Calculated properties

Within PBE, Ge5Si2C (No. 156) ((0001) plane strained biaxially by +1%) is found to have an electronic DOS in a window of about ±0.2 eV centered on the Fermi energy of 0.070 states/eV per atom. Within PBE, Fe2CrP12 (No. 14) is found to have a formation energy from the elements of -0.34 eV atom⁻¹. Within SevenNet-0 (machine-learned potential), CdCu2O4 (No. 88) is found to have an isotropic shear modulus μ (Hill approximation) of 37.90 GPa, a modulus of elasticity (Hill average) of 103.7 GPa, an E − E(I41/amd) of -47.71 meV atom⁻¹, a VRH Poisson's ratio of 0.368, a longitudinal acoustic velocity (polycrystalline average) of 5.297 km/s and a S-wave velocity of the polycrystalline material of 2.422 km/s. Within PBE, Re3Ir (I4/mmm) (+2% biaxial strain in the (001) plane, other dimensions held) is found to have an electronic DOS in a window of about ±0.2 eV centered on the Fermi energy of 0.807 states/eV per atom, a mean magnitude of the group velocity on the Fermi surface of 5.371 10⁵ m/s, a strain energy per atom of 29.33 meV atom⁻¹ and a direction-averaged in-plane stress σip (positive for tension) of 15.03 GPa. AlSc2N3 (No. 12) was studied in PBE, where its calculated min. direct gap equals 0.986 eV. Within PBE, Ca2ZrTiO6 (P4/mmm) (at 3 GPa) is found to have a lattice constant a of 4.011 Å, a c-axis lattice parameter of 7.954 Å, a density ρ of 4.091 g/cm³, a mean NN distance of 2.115 Å, a shortest Ti–neighbor distance in the first coordination shell of 1.893 Å and a longest Ti–neighbour distance in the first coordination sphere of 2.005 Å. H4Pb2CuO4Cl2 (No. 99) (+2% biaxial strain parallel to (001), zero out-of-plane strain) was studied in PBEsol, where its mean NN distance equals 1.512 Å, its shortest Cl–neighbor distance in the first coordination shell equals 2.281 Å and its longest Cl–neighbour distance in the first coordination sphere equals 2.541 Å. Within PBEsol, PbPd2Y2 (No. 127) is found to have a density ρ of 9.113 g/cm³, a mean NN distance of 2.846 Å, a lattice constant a of 7.709 Å, a c-axis lattice parameter of 3.666 Å and an average of the 6 shortest interatomic distances from the Y site of 2.930 Å. In experiments on PbPd2Y2 (P4/mbm), a = 7.726, c = 3.678 Å (diffraction). Within PBEsol, Co2Li9Ba (No. 191) is found to have a magnetic moment of 0.21 Bohr magnetons per atom. D022-Ga3Ti (-2% uniaxial deformation along [110]) was studied in PET-OMat-S (machine-learned potential), where its strain energy per atom equals 4.120 meV atom⁻¹ and its σ_uniaxial (tensile > 0) equals -4.436 GPa. WZ GaAs was studied in PBE, where its isotropic shear modulus μ (Hill approximation) equals 39.96 GPa, its modulus of elasticity (Hill average) equals 98.37 GPa, its C11 equals 120.2 GPa, its C12 equals 37.97 GPa and its C13 equals 23.23 GPa. As measured, GaAs (F-43m) has a shear modulus of 46.6 GPa and a Young's modulus of 119 GPa (single crystal). Within WC, B2 CoTi (No. 221) (remark: doubtful: the cell isn't fully relaxed) is found to have an electronic DOS in a window of about ±0.2 eV centered on the Fermi energy of 1.402 states/eV per atom, a mean magnitude of the group velocity on the Fermi surface of 3.097 10⁵ m/s and a largest local spin magnetic moment μ_spin of 0.000 Bohr magnetons. Within PBE0, TiZrBiNaO6 (No. 8) is found to have a calculated band gap Eg of 5.12 eV. Sn3CdO4 (No. 8) (at the lattice parameters of CdZn3O4) was studied in PW91 (remark: doubtful: the gap is so narrow that the bands may be inverted), where its electron effective mass m* equals 0.31 m0. ZrPbO3 (No. 38) (shear strain of +1.12% between the [001] and [010] directions) was studied in PET-OMAD-S+D3(BJ) (machine-learned potential), where its strain energy per atom equals 0.237 meV atom⁻¹ and its shearing stress (τ) equals 0.453 GPa. Within SevenNet-0 (machine-learned potential), L12 YPt3 (Pm-3m) is found to have an isotropic shear modulus μ (Hill approximation) of 44.67 GPa, a modulus of elasticity (Hill average) of 123.2 GPa, a C11 of 218.5 GPa, a C12 of 146.0 GPa, a C44 of 51.38 GPa and a VRH Poisson's ratio of 0.379.